{"compound": "SrMgP3O2N5", "space_group": "P21/c", "method": "DFT (r2SCAN)", "optical permittivity ε_opt": 3.56, "ionic part of the relative permittivity": 6.30, "refractive index": 1.89, "birefringence Δn": 0.056, "R (below E_g)": 0.094, "electronic contribution to the polarizability [Å³ per formula unit]": 15.5}
{"compound": "Mg₂HgTe₃", "space_group": "Cc", "method": "r²SCAN and r²SCAN+rVV10", "optical permittivity ε_opt": 6.59, "ionic part of the relative permittivity": 3.97, "refractive index": 2.57, "birefringence Δn": 0.043, "R (below E_g)": 0.193, "electronic contribution to the polarizability [Å³ per formula unit]": 31.5}
{"compound": "RBBF (RbBe₂(BO₃)F₂)", "space_group": "R32", "method": "hybrid DFT (HSE06)", "optical permittivity ε_opt": 2.13, "refractive index": 1.46, "birefringence Δn": 0.073, "R (below E_g)": 0.035, "electronic contribution to the polarizability [Å³ per formula unit]": 7.34, "lab value": "size of the birefringence 0.078 (at 400 nm)"}
{"compound": "B₂AsP", "space_group": "P-4m2", "method": "hybrid DFT (HSE06)", "optical permittivity ε_opt": 8.67, "refractive index": 2.94, "birefringence Δn": 0.007, "R (below E_g)": 0.243, "electronic contribution to the polarizability [Å³ per formula unit]": 8.68}
{"compound": "K₂MnTe₂", "space_group": "Ibam", "method": "hybrid DFT (HSE06)", "optical permittivity ε_opt": 4.24, "refractive index": 2.06, "birefringence Δn": 0.171, "R (below E_g)": 0.120, "electronic contribution to the polarizability [Å³ per formula unit]": 22.0}
{"compound": "Ca₂ZrSe₄", "space_group": "Pbam", "method": "hybrid DFT (HSE06)", "optical permittivity ε_opt": 6.71, "refractive index": 2.59, "birefringence Δn": 0.245, "R (below E_g)": 0.196, "electronic contribution to the polarizability [Å³ per formula unit]": 28.2}
{"compound": "MnInF₃", "space_group": "P-1", "method": "r²SCAN+U+rVV10 and HSE06", "optical permittivity ε_opt": 3.86, "ionic part of the relative permittivity": 9.45, "refractive index": 1.96, "birefringence Δn": 0.497, "R (below E_g)": 0.106, "electronic contribution to the polarizability [Å³ per formula unit]": 9.35}
{"compound": "Ba₃SrSn₂O₆", "space_group": "P-3m1", "method": "DFT (r2SCAN)", "remark": "has imaginary modes", "optical permittivity ε_opt": 4.41, "refractive index": 2.10, "birefringence Δn": 0.033, "R (below E_g)": 0.126, "electronic contribution to the polarizability [Å³ per formula unit]": 30.6, "highest polar LO phonon frequency [1/cm]": 666}
{"compound": "europium orthotantalate (EuTaO₄)", "space_group": "P2/c", "method": "r²SCAN and HSE06", "optical permittivity ε_opt": 4.24, "ionic part of the relative permittivity": 11.9, "refractive index": 2.06, "birefringence Δn": 0.107, "R (below E_g)": 0.120, "electronic contribution to the polarizability [Å³ per formula unit]": 9.45}
{"compound": "CsTbS₂", "space_group": "R-3m", "method": "r²SCAN and r²SCAN+rVV10", "optical permittivity ε_opt": 4.68, "ionic part of the relative permittivity": 7.10, "refractive index": 2.16, "birefringence Δn": 0.144, "R (below E_g)": 0.135, "electronic contribution to the polarizability [Å³ per formula unit]": 15.2}
{"compound": "AgIn2SbTe2", "space_group": "Cmc21", "method": "r²SCAN and r²SCAN+rVV10", "optical permittivity ε_opt": 13.1, "ionic part of the relative permittivity": 3.12, "refractive index": 3.62, "birefringence Δn": 0.492, "R (below E_g)": 0.322, "electronic contribution to the polarizability [Å³ per formula unit]": 39.2}
{"compound": "LiSrB₃S₆", "space_group": "Cc", "method": "DFT (r2SCAN)", "optical permittivity ε_opt": 4.07, "ionic part of the relative permittivity": 2.91, "refractive index": 2.02, "birefringence Δn": 0.370, "R (below E_g)": 0.114, "electronic contribution to the polarizability [Å³ per formula unit]": 28.1}
{"compound": "LaYZn₂As₂O₂", "space_group": "P4mm", "method": "hybrid DFT (HSE06)", "optical permittivity ε_opt": 8.46, "refractive index": 2.91, "birefringence Δn": 0.424, "R (below E_g)": 0.238, "electronic contribution to the polarizability [Å³ per formula unit]": 24.7}
{"compound": "Y3AsS6", "space_group": "Cmc21", "method": "DFT (r2SCAN)", "remark": "has imaginary modes", "optical permittivity ε_opt": 6.60, "ionic part of the relative permittivity": 7.79, "refractive index": 2.57, "birefringence Δn": 0.126, "R (below E_g)": 0.193, "electronic contribution to the polarizability [Å³ per formula unit]": 37.1}
{"compound": "YSnF₇", "space_group": "P2₁", "method": "DFT (r2SCAN)", "optical permittivity ε_opt": 2.16, "ionic part of the relative permittivity": 4.17, "refractive index": 1.47, "birefringence Δn": 0.011, "R (below E_g)": 0.036, "electronic contribution to the polarizability [Å³ per formula unit]": 8.92}
{"compound": "delafossite CuRhO₂", "space_group": "R-3m", "method": "hybrid DFT (HSE06)", "optical permittivity ε_opt": 6.83, "refractive index": 2.61, "birefringence Δn": 0.346, "R (below E_g)": 0.199, "electronic contribution to the polarizability [Å³ per formula unit]": 7.37}